We ran DFT (r2SCAN) on HfZr<sub>2</sub>Mg<sub>3</sub> (space group I4/mmm) and found that its lattice constant a is 4.948 Å, its lattice constant c is 21.07 Å, its density is 5.587 g/cm³, its mean distance to the nearest neighbour is 3.023 Å, its shortest distance from Mg to its first shell of neighbours is 3.019 Å and its longest distance from Mg to its first shell of neighbours is 3.043 Å. When Nb<sub>3</sub>CrAl<sub>2</sub>C<sub>2</sub> (space group P3m1) is calculated with DFT (LDA) (remark: doubtful: it includes the strain energy of another functional's geometry), the formation energy is -0.46 eV per atom. We ran DFT (r2SCAN) on AgCu (space group P2<sub>1</sub>/m) (under uniaxial strain of -0.75% in the [001] direction) and found that its longest distance from Cu to its first shell of neighbours is 2.994 Å and its mean transverse strain is 0.286 %. When Au<sub>2</sub>InSn (space group R3m) is calculated with DFT (PBEsol), the density of states within about 0.2 eV of the Fermi level is 0.399 states/eV per atom, the mean Fermi velocity is 10.10 10⁵ m/s and the energy relative to the Pmmn structure is 98.54 meV/atom. We ran DFT (PBEsol) on MoCo<sub>5</sub>Pt<sub>6</sub> (space group Immm) (external pressure of 6 GPa) and found that its density of states within about 0.4 eV of the Fermi level is 1.127 states/eV per atom, its spin polarisation near the Fermi level is -50.90 % and its largest spin moment on one atom is 1.812 μB. When rock salt yttrium nitride (space group Fm-3m) (+1.6% biaxial strain parallel to (110), zero out-of-plane strain) is calculated with DFT (r2SCAN) (remark: without LO-TO splitting), the highest zone-center phonon frequency is 192 cm⁻¹. We ran DFT (PBEsol) on SrCu<sub>2</sub>O<sub>2</sub> (space group I4<sub>1</sub>/amd) and found that its mean electron effective mass is 0.30 electron masses. When MoCrIr<sub>6</sub> (space group P4/mmm) (under uniaxial strain of -4.5% in the [100] direction) is calculated with MS-PBEl, the net magnetic moment is 0.25 μB per atom. We ran DFT (LDA) on HfPtO<sub>4</sub> (space group Cmmm) (relaxed from Cmmm) (remark: doubtful: it includes the strain energy of another functional's geometry) and found that its energy relative to the I41md structure is -25.79 meV/atom. We ran HLE16 on Tl<sub>3</sub>AgH<sub>4</sub> (space group Imm2) (same cell size and shape as Cs<sub>3</sub>AgH<sub>4</sub>) (remark: doubtful) and found that its mean electron effective mass is 0.50 electron masses. When Sn<sub>4</sub>Pb (space group P-3m1) is calculated with MACE-MPA-0 (machine-learned potential), the formation energy is 0.05 eV per atom. When Sr<sub>2</sub>AuSbO<sub>6</sub> (space group C2/m) (same cell size and shape as Sr<sub>2</sub>AuBiO<sub>6</sub>) is calculated with DFT (PBEsol) (remark: doubtful), the mean electron effective mass is 3.59 electron masses. When Hf<sub>3</sub>Ru<sub>2</sub>Ni (space group P4/mmm) is calculated with HSEsol, the density of states within about 0.4 eV of the Fermi level is 0.502 states/eV per atom. When CsMg<sub>3</sub>ZnPAs<sub>2</sub> (space group Pmm2) (-1% isotropic strain within the (010) plane) is calculated with DFT (r2SCAN), the mean electron effective mass is 0.32 electron masses. When magnesium metasilicate post-perovskite (external pressure of 4.5 GPa) is calculated with TASK, the reflectance at 589 nm is 6.091 %, the refractive index at 589 nm is 1.655, the extinction coefficient at 589 nm is 0.000, the refractive index at 193 nm is 1.756 and the extinction coefficient at 193 nm is 0.000. In the lab, MgSiO3 (enstatite (orthorhombic)) at ambient pressure shows a refractive index of 1.65 (at 589 nm, single value). We ran hybrid DFT (HSE06) on chalcopyrite AgAlSe2 (space group I-42d) (+1% biaxial strain in the (001) plane) and found that its calculated smallest direct gap is 2.311 eV, its energy relative to the unstrained cell is 0.808 meV/atom and its mean in-plane stress, positive in tension is 0.532 GPa. Experimentally, unstrained AgAlSe2 (chalcopyrite, I-42d) has a band gap of 2.55 eV. When HfFe4Al8 (space group I4/mmm) (at 5 GPa) is calculated with MACE-MPA-0 (machine-learned potential), the bulk modulus is 159 GPa. When Ti<sub>3</sub>Pd<sub>2</sub>PtIn<sub>3</sub> (space group P-62m) (under uniaxial strain of +3.6% in the [0001] direction) is calculated with DFT (r2SCAN), the density of states within about 0.2 eV of the Fermi level is 0.454 states/eV per atom, the spin polarisation near the Fermi level is 27.20 %, the largest spin moment on one atom is 0.482 μB and the uniaxial stress, positive in tension is 2.718 GPa. When In<sub>6</sub>N<sub>2</sub>P<sub>3</sub>Sb (space group Pm) is calculated with DFT (r2SCAN), the shortest distance from Sb to its first shell of neighbours is 2.745 Å and the longest distance from Sb to its first shell of neighbours is 2.770 Å. We ran DFT (PBEsol) on Zn2Cd2SSe2Te (space group Amm2) and found that its median energy of the optical transitions is 4.665 eV. When rubidium dibromoiodide (space group R-3m) is calculated with PET-OMat-S (machine-learned potential), the formation energy is -1.12 eV per atom. We ran DFT (r2SCAN) on AuIn2Bi (space group R3m) (on the lattice of AgIn2Bi) and found that its calculated band gap is 0.00 eV. We ran DFT (r2SCAN) on Pb<sub>2</sub>CdSSe<sub>2</sub> (space group I4mm) (+1.6% isotropic strain within the (001) plane) and found that its energy relative to the unstrained cell is 4.464 meV/atom and its mean in-plane stress, positive in tension is 1.730 GPa. We ran hybrid DFT (HSE06) on CsScMnI<sub>6</sub> (space group P312) and found that its calculated band gap is 3.25 eV. When BaHSeI (space group P6<sub>3</sub>mc) is calculated with DFT (PBEsol), the formation energy is -1.26 eV per atom. When MgCdBeSnS<sub>4</sub> (space group I-4) is calculated with DFT (PBEsol), the formation energy is -0.77 eV per atom. When Ti<sub>2</sub>Co (space group I4/mmm) (under uniaxial strain of -1.2% in the [110] direction) is calculated with HSE03, the calculated band gap is 0.00 eV. As measured, unstrained Ti2Co (Fd-3m) has a band gap of 0 eV (a metal, no gap). When SiGe<sub>7</sub> (space group Cm) is calculated with DFT (r2SCAN), the volume is 22.4 Å³ per atom. We ran PET-OMat-S (machine-learned potential) on HfTi<sub>2</sub>Ta<sub>2</sub>N<sub>5</sub> (space group R-3m) and found that its lowest optical phonon at the zone centre (negative if imaginary) is 76.78 cm⁻¹. We ran DFT (PBEsol) on Sr<sub>2</sub>Rh<sub>4</sub>NiSn<sub>3</sub> (space group P-4m2) and found that its calculated band gap is 0.00 eV. We ran DFT (r2SCAN) on Hf<sub>3</sub>B<sub>2</sub>N (space group P-3m1) (ε = +2.4% along [0001], all other strain components zero) and found that its density of states within about 0.2 eV of the Fermi level is 0.303 states/eV per atom, its energy relative to the unstrained cell is 8.345 meV/atom and its uniaxial stress, positive in tension is 8.064 GPa. We ran PET-OMat-S (machine-learned potential) on Ca<sub>2</sub>Rh<sub>3</sub>Pt (space group R-3m) and found that its volume is 18.2 Å³ per atom.